Bi$_2$CdS$_4$ in C2/m, #12; revTPSS; lattice parameter along the a axis 13.113 angstrom; lattice parameter b 3.984 angstrom; unit-cell edge length c 14.710 angstrom; interaxial angle β 116.10 °; vs experiment: a = 13.12, b = 3.986, c = 14.623 Å (single crystal, 296.2 K, single-crystal X-ray diffraction, on the paper's own axes)
lithium strontium hexafluoroaluminate (LiSAF); SCAN; lattice parameter along the a axis 5.041 angstrom; unit-cell edge length c 10.231 angstrom; vs experiment: a = 5.07, c = 10.19 Å (single crystal)
Ba$_3$Gd$_2$P$_4$S$_{16}$ in Pbcn, #60; r2SCAN+rVV10; lattice parameter along the a axis 19.131 angstrom; lattice parameter b 10.272 angstrom; unit-cell edge length c 12.658 angstrom; vs experiment: a = 19.127, b = 10.28, c = 12.648 Å (293 K, diffraction, on the paper's own axes)
La$_5$Si$_3$ in I4/mcm, #140; r2SCAN0; lattice parameter along the a axis 8.033 angstrom; unit-cell edge length c 14.073 angstrom; vs experiment: a = 7.95, c = 14.04 Å (Cr5B3 type)